Computed values

NbMoSn2 intermetallic (P2/c) / r²SCAN / volume 25.5 Å³ per atom
Ru2AgGe (ruthenium silver germanide) (P1) / r²SCAN / volume 15.0 Å³ per atom
CrMo2O6 (chromium molybdenum oxide) (Pnnm) / r2SCAN+U / volume 10.9 Å³ per atom
Ge1 Se1 (R-3m) / r2SCAN+D4 / volume 24.0 Å³ per atom [expt.: Ge1 Se1 (Pnma): volume = 22.57 Å³/atom (diffraction)]
Ag6 K1 Nb1 O12 Sc3 Sm1 (P312) / r²SCAN / volume 15.0 Å³ per atom
ScAlP (scandium aluminum phosphide) (P21/c) / r2SCAN+rVV10 / volume 18.1 Å³ per atom
Cs1 O3 P1 (P-421c) / r2SCAN0 / volume 21.8 Å³ per atom
LiTaO3 (lithium tantalum oxide) (Pnma) / r²SCAN / volume 10.1 Å³ per atom [expt.: LiTaO3 (R3c): volume = 10.56 Å³/atom (diffraction)]
TmScS3 (thulium scandium sulfide) (R3c) / r²SCAN / volume 22.6 Å³ per atom
As2 Se5 Zr1 (P21/m) / r2SCAN+rVV10 / volume 25.5 Å³ per atom
HgBe3O4 (mercury beryllium oxide) (Pca21) / r2SCAN+rVV10 / volume 8.8 Å³ per atom
SrHgSb2O7 (P4122) / HSE / volume 13.1 Å³ per atom
Co3B2 (Pmmn) / r²SCAN / volume 8.3 Å³ per atom
Fe1 Ge1 S2 (Pmn21) / r2SCAN+rVV10 / volume 20.4 Å³ per atom
AlMo4N5 (P63mc) / r²SCAN / volume 9.7 Å³ per atom
IrAsO4 (P21/c) / r2SCAN+rVV10 / volume 9.9 Å³ per atom